DFT results

1. Al2CaC2 (space group P-3m1): PBEsol elastic Debye temperature 850.4 K
2. Ti4ScHf3Sb4 (space group I4mm): PBEsol density of states within about 0.4 eV of the Fermi level 0.644 states/eV per atom, shear modulus (Hill average) 56.16 GPa, Young's modulus (Hill average) 146.5 GPa, elastic constant C11 249.8 GPa, elastic constant C12 26.84 GPa, elastic constant C13 90.56 GPa
3. Pd2SO (space group Fmmm): LDA energy of formation -0.51 eV/atom
4. ordered Sn0.5Ge0.1Si0.4 (space group Imm2): TASK mean electron mass 0.14 m_e
5. NbCoNiSi2 (space group I-4m2): HSE06 (remark: doubtful) bulk modulus 195 GPa
6. ordered Mg0.5Cd0.5PbSb2 (space group I-4): LDA (remark: doubtful: it includes the strain energy of another functional's geometry) energy of formation 0.08 eV/atom
7. ZrTa3C4 (space group Cmmm): LDA theoretical band gap 0.00 eV
8. CuZrGe (space group P63/mmc): HISS elastic constant C33 179.0 GPa, elastic constant C44 103.3 GPa, Poisson's ratio (Hill average) 0.251, longitudinal speed of sound in a polycrystal 5.808 km/s, transverse speed of sound in a polycrystal 3.350 km/s, elastic Debye temperature 438.1 K
9. FeC2N2S2 (space group C2/m), under uniaxial strain of -1.5% in the [100] direction: LDA (remark: not the ground state) theoretical band gap 0.00 eV; vs experiment: unstrained FeC2N2S2 (C2/m): band gap = 3.2 eV (powder, diffuse reflectance)
10. Be3HgS2Se2 (space group Pmm2), +1.6% (001) biaxial strain: PBEsol static permittivity 12.8
11. RhTiAs (space group P-62m): PBEsol volume 14.7 Å³/atom; vs experiment: RhTiAs (Pnma): volume = 14.88 Å³/atom (diffraction)
12. CaSb2 (space group P21/m): HSE06 theoretical band gap 0.00 eV; vs experiment: band gap = 0 eV (a metal, no gap)
13. SrCu2O2 (space group I41/amd): HSE06 energy of formation -1.44 eV/atom
14. FeCdSn2SbAs3 (space group Cm): MS1 (remark: not the ground state; doubtful: it includes the strain energy of another functional's geometry) energy of formation 0.01 eV/atom
15. Ba2Mg2Bi2O (space group P63/mmc): r2SCAN mean electron mass 0.29 m_e
16. BaAu2P4 (space group Fddd): HSE06 theoretical band gap 0.66 eV